First-principles data

AgAlTe2 [P-4m2, No. 115] by optPBE-vdW => atomic volume 31.8 A^3/atom [expt.: AgAlTe2 (I-42d): volume = 29.31 Å³/atom (diffraction)]
CaTlInPbBr6 [R3, No. 146] by mBEEF => atomic volume 38.2 A^3/atom
La5GaSe4 [I4/m, No. 87] by MACE-MPA-0 (machine-learned potential) => atomic volume 29.0 A^3/atom
Fe3Al2Si3 [P-1, No. 2] by SevenNet-0 (machine-learned potential) => atomic volume 12.2 A^3/atom [expt.: volume = 12.54 Å³/atom (293 K, diffraction)]
CaAu2GaAl [P4/nmm] by r2SCAN => atomic volume 20.2 A^3/atom
YbPd2Pt [P4/mmm, No. 123] by HSE12s => atomic volume 17.4 A^3/atom
In3Ga3SSe5 [Cm, No. 8] by SevenNet-l3i5+D3(BJ) (machine-learned potential) => atomic volume 26.8 A^3/atom
Hf3TiNi4Si4 [P-43m] by PBEsol => atomic volume 15.2 A^3/atom